Calculated properties

DFT-PBE gives SrSiO3 (strontium metasilicate) (P212121, No. 19) a density ρ of 3.69 g/cm³, a ΔE vs. competing phases of 47 meV per atom and an atomization energy per atom of 6.07 eV/atom. In experiments on SrSiO3 (monoclinic, C2/c), the density is 3.65 g/cm³. a learned potential, on a structure that the potential relaxed and DFT didn't predicts that Li9Ge2 (P-1, No. 2) has a mean atomic volume of the structure optimised with a machine-learned potential and not with DFT of 15.60 Å3/atom, a ΔE_f with both energy and relaxation from an ML potential instead of DFT of -0.287 eV/atom and an energy relative to competing phases from a machine-learning potential, on a geometry optimized with the potential but not with DFT of 18 meV per atom. DFT (r2SCAN) gives NaYBeF6 (P21/m) a magnetic moment per atom of 0.0 Bohr magnetons per atom. DFT (r2SCAN) gives ZrFePo (F-43m) a magnetic moment per atom of 0.0 Bohr magnetons per atom. DFT (r2SCAN) gives YbTaO2N (Pnma, No. 62) (remark: the magnetic order is undecided) a largest atom-resolved magnetic moment of 0.13 μB, a magnetization of 0.02 T, a magnitude of the spin polarization at the Fermi level of 82 % and an E(lowest non-FM order) − E(FM) of 3 meV per magnetic atom. DFT (r2SCAN) predicts that YbZnGe (P63/mmc, No. 194) has a magnetic moment per atom of 0.0 Bohr magnetons per atom. DFT (r2SCAN) predicts that Th4Ni3Rh (P21/m) has a magnetic moment per atom of 0.0 Bohr magnetons per atom. r2SCAN+rVV10 predicts that Tl2CdGeS4 (I-42m, No. 121) has a mean atomic volume of 24 Å3/atom. DFT (r2SCAN) predicts that ThPb (P4/mmm, No. 123) has a density ρ of 12.12 g/cm³, an atomization energy per atom of 4.77 eV/atom and an electronic density of states at the Fermi level N(E_F) of 0.533 per eV per atom. Measurements on ThPb (tetragonal, related to α-ThSi2, I41/amd) find a density of 12.51 g/cm³ (X-ray density, X-ray powder diffraction). DFT (r2SCAN) gives Li8Fe3N6 (Cc, No. 9) a largest atom-resolved magnetic moment of 2.89 μB, a magnetization of 0.07 T, a magnitude of the spin polarization at the Fermi level of 49 % and an E(lowest non-FM order) − E(FM) of -516.1 meV per magnetic atom. hybrid DFT (HSE06) predicts that RbScHf2O6 (P3m1, No. 156) has a calculated energy band gap of 5.3 eV. r2SCAN+U gives LuFe2O4 (P1, No. 1) a largest atom-resolved magnetic moment of 3.84 μB, a magnetization of 0.00 T and an E(lowest non-FM order) − E(FM) of -24 meV per magnetic atom. Measurements on LuFe2O4 (charge-ordered layered rhombohedral-derived, R-3m) find a saturation moment per atom of 0.4143 μB (magnetisation). r2SCAN+rVV10 predicts that TaO2Br2 (P-1, No. 2) has a density ρ of 6.17 g/cm³, a ΔE vs. competing phases of 25 meV per atom and an atomization energy per atom of 5.40 eV/atom. DFT (r2SCAN) predicts that ArSi2O4 (F-43m, No. 216) has a ΔH_f of -2.5 eV/atom. r2SCAN+rVV10 predicts that NbBr4 (niobium tetrabromide) (Cc, No. 9) has a mean atomic volume of 28 Å3/atom. Experimentally, NbBr4 (C2/m) has a volume of 28.93 Å³/atom (298 K, diffraction). DFT-PBE gives Hf2NbV6 (I41/amd, No. 141) (without spin polarization) a ΔH_f of 0.0 eV/atom. r2SCAN+rVV10 predicts that RbBe2F5 (P321) has a density ρ of 2.99 g/cm³, a ΔE vs. competing phases of 5 meV per atom and an atomization energy per atom of 5.09 eV/atom. DFT (r2SCAN) predicts that NbMn6Ge6 (Immm, No. 71) has a largest atom-resolved magnetic moment of 2.46 μB, a magnetization of 0.88 T, a magnitude of the spin polarization at the Fermi level of 18 % and an E(lowest non-FM order) − E(FM) of 33 meV per magnetic atom. r2SCAN+rVV10 predicts that TlSmTe2 (R-3m, No. 166) has a shear elastic modulus of 21 GPa and a Young's modulus of 53 GPa. DFT (r2SCAN) predicts that SmGaSb2 (C2221) (remark: 4f moments left out) has a magnetic moment per atom of 0.0 Bohr magnetons per atom. r2SCAN+rVV10 predicts that TlW6Br9Cl4 (Imm2, No. 44) has a mean atomic volume of 28 Å3/atom. hybrid DFT (HSE06) predicts that RuTeSe (P213, No. 198) has a calculated energy band gap of 1.2 eV. DFT (r2SCAN) predicts that Mn2Os (I4/mmm, No. 139) has a ΔH_f of -0.1 eV/atom. r2SCAN+D4 gives H4P2O2 (P21, No. 4) a magnetic moment per atom of 0.0 Bohr magnetons per atom. r2SCAN+rVV10 predicts that CrTcI7 (P42/m, No. 84) has a calculated minimum direct energy gap of 0.20 eV. DFT (r2SCAN) gives KCu4As2 (R-3m, No. 166) a ΔH_f of -0.2 eV/atom. r2SCAN+U gives CsCoCl4 (C2/c) (remark: the magnetic order is undecided) a largest atom-resolved magnetic moment of 2.08 μB, a magnetization of 0.13 T and an E(lowest non-FM order) − E(FM) of 0.0 meV per magnetic atom. DFT (r2SCAN) predicts that MgTa2Si2 (P4/mbm, No. 127) has a mean atomic volume of 16 Å3/atom. DFT (r2SCAN) predicts that YbCuBi (P63mc, No. 186) has a ΔH_f of -0.6 eV/atom. DFT (r2SCAN) gives L10 PdZn (P4/mmm, No. 123) a density ρ of 10.25 g/cm³, an atomization energy per atom of 3.38 eV/atom and an electronic density of states at the Fermi level N(E_F) of 0.20 per eV per atom. DFT (r2SCAN) predicts that Ta3Re2Ge3C (P63/mcm) has a mean atomic volume of 14 Å3/atom. hybrid DFT (HSE06) gives Sb2S3 (Pnn2) a calculated minimum direct energy gap of 2.06 eV. Measurements on Sb2S3 (Pnma) find a smallest direct gap of 1.72 eV (single crystal, optical absorption).